First-principles data

Calculations on ZnBaO2 (space group P3121) (uniaxially strained by -3.6% along [0001]) with DD-r2SCANH yield a calculated E_g (direct) of 5.194 eV.

Experimentally, Ag2ZnSiS4 (Pc) has an optical gap of 3.28 eV. Calculations on Ag2ZnSiS4 (space group I-4) with DD-r2SCANH yield a calculated E_g (direct) of 3.422 eV.

With evGW@r2SCAN, we obtain for β-SeO2 (ε_biax = -1.6% in the (001) plane) a calculated E_g (direct) of 6.566 eV.

Calculations on Na4H2O2BrCl (space group Pm) (-1% uniaxial strain along [010]) with r2SCAN yield a calculated E_g (direct) of 4.333 eV.

With AM05, we obtain for AlScO3 (space group P21/m) (+3% biaxial strain parallel to (100), zero out-of-plane strain) a calculated E_g (direct) of 4.827 eV.

With HSE12, we obtain for InGa4P2As3 (space group R3m) a calculated E_g (direct) of 1.689 eV.

With CAM-B3LYP+SOC, we obtain for Sc2BiLaO6 (space group R3) a calculated E_g (direct) of 6.816 eV, a Hill shear modulus of 63.36 GPa, a Young's modulus (Voigt–Reuss–Hill average) of 159.8 GPa, a second-order elastic constant C11 of 247.3 GPa, a second-order elastic constant C12 of 109.7 GPa and a second-order elastic constant C13 of 51.34 GPa.

Calculations on AuSr2P (space group R-3m) with LDA yield a calculated E_g (direct) of 0.354 eV.

Experiment gives Cd0.6Mg0.4Te (alloy, F-43m) a band gap of 2.35 eV (film, 5 K). With HSE12, we obtain for Cd3Mg2Te5 (space group I-4m2) a calculated E_g (direct) of 2.421 eV.

With MS2, we obtain for CuTlS (space group P4/nmm) (remark: doubtful: the gap is so narrow that the bands may be crossed or inverted) a calculated E_g (direct) of 0.746 eV.

Calculations on AlLuB2O6 (space group R-3) with LDA yield a calculated E_g (direct) of 5.706 eV.

Calculations on NbNaRb2Se4 (space group I-42m) with HSE06 yield a calculated E_g (direct) of 2.513 eV and a direction-averaged hole mass m_h (harmonic mean) of 1.042 m_0.

With evGW@r2SCAN, we obtain for Cd2Zn2Se3Te (space group Pm) a calculated E_g (direct) of 1.445 eV.

Calculations on K2CN2 (space group C2/m) with HSE06 yield a calculated E_g (direct) of 4.468 eV.

With HSE06, we obtain for ScLiK2I2Br4 (space group I4/m) (ε_biax = +0.75% in the (110) plane) a calculated E_g (direct) of 4.141 eV.

When Cs2O (R-3m) is measured, the smallest direct gap is 2.2 eV (powder, 4.2 K, optical absorption). Calculations on Cs2O (space group Fm-3m) with LDA (VWN) yield a calculated E_g (direct) of 1.780 eV.

With DSH, we obtain for Mg2Na2PAs (space group P4mm) a calculated E_g (direct) of 2.292 eV.

With LDA, we obtain for Sr3PtO4 (space group I4/mmm) a calculated E_g (direct) of 2.320 eV.

With TM, we obtain for BaSrAuAs (space group F-43m) a calculated E_g (direct) of 0.871 eV.

With PBEsol, we obtain for Al2CS (space group I-42d) a calculated E_g (direct) of 1.560 eV.

With HISS, we obtain for Zn2Mg3Se5 (space group I-4m2) (uniaxially strained by +3% along [110]) a calculated E_g (direct) of 3.345 eV.

With HSE12, we obtain for Be2LiNaP2 (space group P-3m1) a calculated E_g (direct) of 2.969 eV.

Calculations on SbS2 (space group C2/m) (ε_biax = +1% in the (001) plane) with rVV10 yield a calculated E_g (direct) of 0.810 eV.

In experiments on Al2GaN3 (alloy, P63mc), the band gap is 4.87 eV (film, optical transmittance and reflectance). Calculations on Al2GaN3 (space group Imm2) (at 3 GPa) with HSE06 yield a calculated E_g (direct) of 4.651 eV.

Calculations on ZnMg3STe3 (space group R3m) with HSE06 yield a calculated E_g (direct) of 2.468 eV, a Hill shear modulus of 16.91 GPa, a Young's modulus (Voigt–Reuss–Hill average) of 44.94 GPa, a second-order elastic constant C11 of 71.64 GPa, a second-order elastic constant C12 of 34.90 GPa and a second-order elastic constant C13 of 27.19 GPa.

With PBEsol+D3(BJ), we obtain for Bi2O2BrI (space group P4mm) (remark: doubtful: it relaxed to a cell whose proportions differ from the given one's by over 8%) a calculated E_g (direct) of 1.921 eV.

Calculations on Hf3S3Se2Te (space group P3m1) (+2.25% biaxial strain in the (0001) plane, other dimensions held) with HISS yield a calculated E_g (direct) of 1.033 eV.

With HSE06, we obtain for SiGe (space group Fmmm) (ε_biax = -1% in the (001) plane) a calculated E_g (direct) of 0.749 eV.

With TASK, we obtain for Mo3SSe4Te (space group Cm) (-3.6% biaxial strain in the (100) plane) a calculated E_g (direct) of 1.639 eV.

Measurements on GaSe (ε, P-6m2) at ambient pressure find a smallest direct gap of 2.13 eV (single crystal, 4.2 K, magneto-optical absorption). Calculations on γ′-GaSe (at 1 GPa) with HSE06+D3 yield a calculated E_g (direct) of 1.715 eV.

With PBEsol, we obtain for NaLuPo2 (space group R-3m) (+2.4% uniaxial strain along [11-20]) a calculated E_g (direct) of 1.206 eV.

With PBE0, we obtain for BiScO3 (space group Cc) (+3% biaxial strain parallel to (001), zero out-of-plane strain) a calculated E_g (direct) of 5.142 eV, a strain energy per atom of 14.63 meV atom⁻¹ and an average in-plane stress (tensile positive) of 5.313 GPa.